Simulation summary

* SnZnF6 [R-3, #148]: r²SCAN (remark: without LO-TO splitting) highest zone-center phonon 617 cm-1
* Fr2MoOBr5 [I4mm], on the lattice of Fr2MoOCl5: r²SCAN (remark: without LO-TO splitting) highest zone-center phonon 969 cm-1
* L12 Rh3Ta [Pm-3m, #221], +1.2% axial strain in the [001] direction: PET-OMAD-S (machine-learned potential) (remark: without LO-TO splitting) highest zone-center phonon 223 cm-1
* ZnMg3Si2O8 [R-3m, #166]: rigid-ion Morse (force field) (remark: without LO-TO splitting) highest zone-center phonon 883 cm-1
* K3NbS4 [I-43m]: r²SCAN (remark: without LO-TO splitting) highest zone-center phonon 414 cm-1
* Zn3Pt2Sr [P6/mmm, #191]: GGA-PBEsol (remark: without LO-TO splitting) highest zone-center phonon 226 cm-1
* Mo2ZrTaP4 [Amm2, #38]: PET-OMat-S (machine-learned potential) (remark: without LO-TO splitting) highest zone-center phonon 408 cm-1
* Mg2GeO4 [Cmc2_1, #36], under 5 GPa: r²SCAN (remark: without LO-TO splitting) highest zone-center phonon 780 cm-1 [experiment: Mg2GeO4 (Fd-3m) at ambient pressure: highest zone-centre phonon 777 cm⁻¹ (powder, Raman)]
* ThNa2P2 [P-3m1, #164], ε = +4.5% along [0001], all other strain components zero: GGA-PBEsol (remark: without LO-TO splitting) highest zone-center phonon 255 cm-1
* Li2CdSnTe4 [I-42m]: GGA-PBEsol (remark: without LO-TO splitting) highest zone-center phonon 343 cm-1
* CoPtMo2 [Pmm2, #25]: HSE (remark: without LO-TO splitting) highest zone-center phonon 253 cm-1
* PtBaH2 [R-3m, #166]: PET-MAD-S 1.6 (machine-learned potential) (remark: without LO-TO splitting) highest zone-center phonon 2026 cm-1
* BiSbTe2Br2 [Pm], on the lattice of BiSbTe2I2: rVV10 (remark: without LO-TO splitting) highest zone-center phonon 160 cm-1
* GaAlIn2S4 [I-42m, #121], constrained to the In2AlGaSe4 lattice: GGA-PBEsol (remark: without LO-TO splitting) highest zone-center phonon 444 cm-1
* TiTa4 [R-3m], -3.6% biaxial strain in the (0001) plane: r²SCAN (remark: without LO-TO splitting) highest zone-center phonon 197 cm-1
* SnZr3 [P6_3/mmc, #194]: CHGNet 0.3.0 (machine-learned potential) (remark: without LO-TO splitting) highest zone-center phonon 134 cm-1